Calculated properties

1. monoclinic In$_6$Ga$_2$TeSe$_7$ (Cm), 2D sheet, 1-layer slab: HSE06+D3 calculated smallest direct gap 2.369 eV
2. monoclinic ordered Cd$_{0.2}$Hg$_{0.8}$S (Cm): HSE06 calculated smallest direct gap 0.678 eV
3. (100)-oriented monoclinic InAl$_4$As$_3$Sb$_2$ surface (C2), 4.7 Å thick: r2SCAN calculated smallest direct gap 0.365 eV
4. orthorhombic P$_4$N$_6$O (Pnnm): TASK calculated smallest direct gap 6.203 eV
5. triclinic Te$_2$O$_3$F$_2$ (P$\bar{1}$), 2D sheet, 1-layer slab: TASK calculated smallest direct gap 4.868 eV
6. Ca2NF (Fd-3m): r2SCAN+D3(BJ) calculated smallest direct gap 2.317 eV
7. (100)-oriented orthorhombic BaS$_3$ surface (Aea2), 10.3 Å thick: LDA calculated smallest direct gap 0.966 eV; vs experiment: BaS3 (P-421m): optical gap 2.6 eV (give or take 0.1, at room temperature, from a Tauc plot of transmittance, on a polycrystalline film)
8. MgPbF6 (R-3), (11-20) surface, 8.0 Å film: HSE12 calculated smallest direct gap 5.247 eV
9. Ba$_2$OHI, (100) surface slab, thickness ≈ 12 Å, indices referred to the ordered cell: sX-LDA calculated smallest direct gap 3.777 eV
10. (100)-oriented tetragonal Cs$_2$GeI$_4$ surface (I4/mmm), 11.6 Å thick: HSE06 calculated smallest direct gap 1.652 eV
11. (100)-oriented tetragonal RbNaS surface (P4/nmm), 11.6 Å thick: WC calculated smallest direct gap 1.970 eV
12. Sr2SbBr (I41/amd): HSE06 calculated smallest direct gap 1.691 eV
13. (110)-oriented monoclinic Sr$_2$V$_2$O$_7$ surface (C2/m), 5.9 Å thick: PBEsol calculated smallest direct gap 3.280 eV; vs experiment: bulk Sr2V2O7 (P-1): band gap 2.97 eV (powder, UV-visible absorption edge)
14. triclinic NbSe$_2$Cl$_2$ (P$\bar{1}$): GLLB-SC calculated smallest direct gap 1.984 eV
15. (110)-oriented cubic Tl$_2$GeF$_6$ surface (Fm$\bar{3}$m), 9.0 Å thick: HSE06 calculated smallest direct gap 5.965 eV
16. (100)-oriented tetragonal AgCuAl$_2$Se$_4$ surface (I$\bar{4}$2m), 8.4 Å thick: HISS+SOC calculated smallest direct gap 1.885 eV
17. trigonal BaMgBiH (P3m1): HISS calculated smallest direct gap 2.547 eV, hole mass (harmonic mean over directions) 0.348 m_e
18. tetragonal TlCuS (P4/nmm), 2D sheet, 1-layer slab: HSE06 calculated smallest direct gap 1.618 eV
19. (001)-oriented tetragonal ordered Si$_{0.5}$Sn$_{0.5}$ surface (P4$_3$22), hydrogen-terminated film, 8.9 Å thick: HSE06 calculated smallest direct gap 1.879 eV
20. (010)-oriented anticotunnite Li$_2$S surface, 5.6 Å thick: HISS calculated smallest direct gap 4.418 eV
21. tetragonal In$_4$GaP$_4$As (I$\bar{4}$m2): HISS+SOC calculated smallest direct gap 1.597 eV, hole mass (harmonic mean over directions) 0.210 m_e
22. CdSn4Te5 (I4), (110) surface, 13.9 Å film: HSE06 calculated smallest direct gap 0.952 eV
23. (0001)-oriented hexagonal LaBr$_3$ surface, 15.6 Å thick: HSE06 calculated smallest direct gap 4.638 eV; vs experiment: bulk LaBr3 (P63/m): band gap 5.3 eV
24. tetragonal RhNbO$_4$ (I4$_1$md): WC calculated smallest direct gap 0.735 eV
25. (010)-oriented rhombohedral CsPbAs surface (R3m), 10.9 Å thick: HISS calculated smallest direct gap 1.108 eV
26. BaScAuS3 (Cmcm): HSE06 calculated smallest direct gap 2.134 eV, hole mass (harmonic mean over directions) 0.635 m_e
27. (010)-oriented monoclinic LuH$_2$O$_2$Cl surface (P2$_1$/m), 5.2 Å thick: HSE06 calculated smallest direct gap 5.806 eV
28. (001)-oriented tetragonal Ti$_2$GeO$_6$ surface (P4$_2$/mnm), 4.4 Å thick: HSE06 calculated smallest direct gap 2.942 eV
29. (100)-oriented orthorhombic Li$_4$CuNBr$_2$ surface (Immm), 5.5 Å thick: HISS+SOC calculated smallest direct gap 0.580 eV
30. (10$\bar{1}$0)-oriented hexagonal BeZn$_2$STe$_2$ surface (P6$_3$mc), 3.5 Å thick: HSE12+SOC calculated smallest direct gap 3.235 eV
31. Y2CI2 (R-3m), sheet, 2 layers: vdW-DF2 calculated smallest direct gap 0.923 eV
32. monoclinic Ca$_5$As$_4$P$_4$ (C2/m): HSE06 calculated smallest direct gap 1.753 eV, hole mass (harmonic mean over directions) 0.597 m_e